We ran r²SCAN+D3(BJ)-ATM on HfH2S2 (C2/m) and found that its mean atomic volume is 19.5 Å3/atom.
When Br5 P1 Rb2 (I4mm) is calculated with PBEsol+D3(BJ), the mean atomic volume is 31.9 Å3/atom.
Measurements on WS2 (P63/mmc) find a volume of 17.68 Å³/atom (diffraction). When 2H-tungsten disulfide (P6_3/mmc) is calculated with DFT (LDA), the mean atomic volume is 17.1 Å3/atom.
We ran DFT-PBEsol on C1 N1 Nb1 Ta1 (P31m) and found that its mean atomic volume is 11.6 Å3/atom.
When Ga4SbAsBi2 (I-4) is calculated with r²SCAN+SOC, the mean atomic volume is 28.7 Å3/atom.
When IrIn6 (P4/mmm) (-2% biaxial strain in the (001) plane) is calculated with PET-OMAD-S (machine-learned potential), the mean atomic volume is 23.0 Å3/atom.
We ran vdW-DF2 on NaAuO2 (sodium aurate) (Cmcm) and found that its mean atomic volume is 15.9 Å3/atom.
When Mo3 Ru1 W2 (P4/mmm) is calculated with SOGGA11, the mean atomic volume is 15.5 Å3/atom.
When Ta3Cr (P4/mmm) (-1% biaxial strain in the (100) plane) is calculated with MS1, the mean atomic volume is 15.9 Å3/atom.
When Hf1 Nb2 Ru3 (P4/mmm) is calculated with LAK, the mean atomic volume is 16.9 Å3/atom.
We ran HISS on F8 In1 Pd2 (C2/m) (uniaxial [010] strain of +0.5%) and found that its mean atomic volume is 14.0 Å3/atom.
When Ag1 Lu1 O2 Y1 (I4mm) is calculated with DFT-HSE06, the mean atomic volume is 17.8 Å3/atom.
When Br4 Cl2 K1 V1 (I-4m2) is calculated with DFT-PBEsol, the mean atomic volume is 29.7 Å3/atom.
When Au2 La1 Pb2 (I4/mmm) is calculated with DFT-PBEsol, the mean atomic volume is 26.1 Å3/atom.
We ran DFT-HSE06 on TlSnBr3 (R3c) and found that its mean atomic volume is 41.0 Å3/atom.
We ran DFT-PBEsol on Al1 Ca1 Pt2 Ti1 (I-4m2) and found that its mean atomic volume is 18.9 Å3/atom.
When Ga1 I4 Li1 Na2 (I4/mmm) is calculated with SCAN, the mean atomic volume is 32.6 Å3/atom.
When C2 Mo1 Sc1 (P6_3/mmc) is calculated with DFT-r2SCAN, the mean atomic volume is 11.1 Å3/atom.
When Cu2 Mn1 S4 Sb1 (I-42m) is calculated with MACE-MPA-0 (machine-learned potential), the mean atomic volume is 21.0 Å3/atom.
When Pt1 S3 Se3 Sn2 (P3m1) (uniaxial [0001] strain of +2.4%) is calculated with DFT (LDA) (remark: doubtful: it relaxed to a cell whose proportions differ from the given one's by over 8%), the mean atomic volume is 21.7 Å3/atom.
We ran DFT-r2SCAN on Ba1 Ga1 Sr2 (P4/mmm) and found that its mean atomic volume is 43.7 Å3/atom.
When TiSi2-type RuAl2 ((001) in-plane biaxial strain of -2%) is calculated with rSCAN, the mean atomic volume is 13.3 Å3/atom.
When ZrMnCoGe (F-43m) is calculated with DFT-HSE06, the mean atomic volume is 13.4 Å3/atom.
Measurements on unstrained Li2Ga (Cmcm) find a volume of 15.83 Å³/atom (diffraction). When Li2Ga (Cmcm) (+1% uniaxial strain along [010]) is calculated with DFT (LDA), the mean atomic volume is 14.3 Å3/atom.